ordered Ge0.5Si2.5N4 (Pm, no. 6), -1% biaxial strain in the (001) plane by PET-OMAD-S+D3(BJ) (machine-learned potential) → atomic volume 10.5 Å³/atom
ordered Sn0.25Si0.75O2 (C2/m, no. 12), -0.5% biaxial strain in the (100) plane by DFT (r2SCAN) → m_h* (harmonic average over directions) 1.335 m_0, energy difference ΔE with respect to the unstrained lattice 0.844 meV atom⁻¹, average of the two in-plane principal stresses (tension taken as positive) -2.713 GPa
Te2MoO9 (P4/mmm, no. 123) by DFT-PBE → density of states within about 0.4 eV of the Fermi energy 0.192 states/eV per atom
LaTeCl (P4/nmm, no. 129) by DFT (r2SCAN) → lowest ω_opt(Γ) (< 0 if imaginary) 62.74 cm^-1
In2Ga2SSe3 (P3m1), +3% biaxial strain in the (0001) plane by PBE+D3(BJ) (remark: doubtful: the gap is so narrow that the bands may be crossed or inverted) → calculated minimum vertical band gap 0.093 eV
K2NaAlAs2 (Ibam) by DFT (r2SCAN) → ΔE_f -0.73 eV per atom
ScB3N4 (Imm2, no. 44) by optB88-vdW → density of states within about 0.2 eV of the Fermi energy 0.164 states/eV per atom
GaScB2N4 (P3m1) by rev-vdW-DF2 → calculated electronic band gap 0.00 eV
InAlCdTe4 (I-4, no. 82), at 3 GPa by DFT-PBE → calculated minimum vertical band gap 1.021 eV
ordered In0.625Al0.375N (C2/m, no. 12), -0.5% biaxial strain in the (010) plane by DFT (r2SCAN) → m_h* (harmonic average over directions) 0.694 m_0, energy difference ΔE with respect to the unstrained lattice 0.904 meV atom⁻¹, average of the two in-plane principal stresses (tension taken as positive) -2.336 GPa
ordered Cd0.5Hg0.5S (P-4m2, no. 115) by PET-MAD-S 1.6+D3(BJ) (machine-learned potential) → atomic volume 25.4 Å³/atom
OsHfSi (P-62m, no. 189) by DFT (r2SCAN) → ΔE_f -0.89 eV per atom
Ge2Si (C2/m), -0.5% biaxial strain in the (010) plane by DFT-PBEsol → lattice parameter a 17.15 Å, b 3.971 Å, unit-cell parameter c 7.883 Å, ρ_calc 4.408 g/cc, ⟨d_NN⟩ 2.395 Å, smallest first-neighbour distance of silicon 2.348 Å
ordered Si0.5Ge0.5 (Pmma, no. 51), -0.8% uniaxial strain along [001] by DFT-PBEsol → lowest ω_opt(Γ) (< 0 if imaginary) 92.11 cm^-1
ordered In0.5Al0.5N (Pmc2_1, no. 26), +1.6% biaxial strain in the (001) plane by HSE06@PBE → calculated electronic band gap 2.26 eV [experimental value: In0.5Al0.5N (alloy, wurtzite, P63mc): optical gap = 2.56 eV (film, sputtered on sapphire, degenerate n-type 10^20-10^21 cm-3, Burstein-Moss shifted)]
ordered W0.75Mo0.25Te2 (Pm, no. 6), at 0.5 GPa by PBE+D3(BJ) → lattice parameter a 6.274 Å, b 3.483 Å, unit-cell parameter c 13.36 Å, ρ_calc 9.487 g/cc, ⟨d_NN⟩ 2.739 Å, smallest first-neighbour distance of tellurium 2.702 Å
Ta2CS2, sheet by PBE+SOC → density of states within about 0.2 eV of the Fermi energy 0.278 states/eV per atom
Fe2Rh3Ge3 (Pbam) by DFT-PBE → ΔE_f -0.23 eV per atom
tetragonal SnSrO3 by PBE+rVV10L → calculated electronic band gap 1.58 eV [experimental value: SnSrO3 (orthorhombic perovskite, Pnma): band gap = 4.27 eV (indirect)]
CdSr (Pm-3m, no. 221) by DFT-PBE (remark: without LO-TO splitting) → highest optical phonon frequency at Γ 97 cm^-1
PbGa (R-3m) by PET-MAD-S 1.6 (machine-learned potential) → atomic volume 26.2 Å³/atom
ordered Sc0.6In0.4N (I4/mmm, no. 139), +3% biaxial strain in the (001) plane by DFT-PBEsol → lattice parameter a 3.299 Å, unit-cell parameter c 22.37 Å, ρ_calc 5.928 g/cc, ⟨d_NN⟩ 2.213 Å, smallest first-neighbour distance of nitrogen 2.157 Å, first-shell N bond distance (max.) 2.333 Å
α-quartz SiO2, at 4 GPa by DFT-PBEsol (remark: doubtful) → m_h* (harmonic average over directions) 3.213 m_0
B4N3P (Pmm2, no. 25), +1.2% uniaxial strain along [010] by GFN1-xTB (tight binding) → calculated electronic band gap 3.17 eV
PbSr3F8 (Cmmm, no. 65) by HSE06@PBE → calculated minimum vertical band gap 6.674 eV
ordered Sn0.25Si0.75 (R3m, no. 160), +3% biaxial strain in the (0001) plane by DFT-PBEsol → out-of-plane strain normal to (0001) -1.306 %
Pb2MgS3 (Pmn2_1, no. 31) by LAK (remark: doubtful) → m_h* (harmonic average over directions) 0.392 m_0
AlLaO3 (I4/mcm, no. 140) by hybrid DFT (HSE06) → calculated minimum vertical band gap 5.079 eV [experimental value: AlLaO3 (perovskite, R-3c): band gap = 5.6 eV]
NaSnVO4 (Pmc21) by PBE+U → ΔE_f -2.22 eV per atom
YOI (P4/nmm, no. 129), on the lattice of BiOI by optB88-vdW → m_h* (harmonic average over directions) 0.756 m_0
beta-MoGe2 (I4/mmm, no. 139), -0.5% biaxial strain in the (001) plane by DFT-PBE → atomic volume 15.2 Å³/atom [experimental value: unstrained MoGe2 (Pnma): volume = 15.65 Å³/atom (diffraction)]
CuO (Fm-3m), on the lattice of NiO by LDA (VWN) → density of states within about 0.2 eV of the Fermi energy 0.730 states/eV per atom, ⟨v_F⟩ 4.690 10⁵ m/s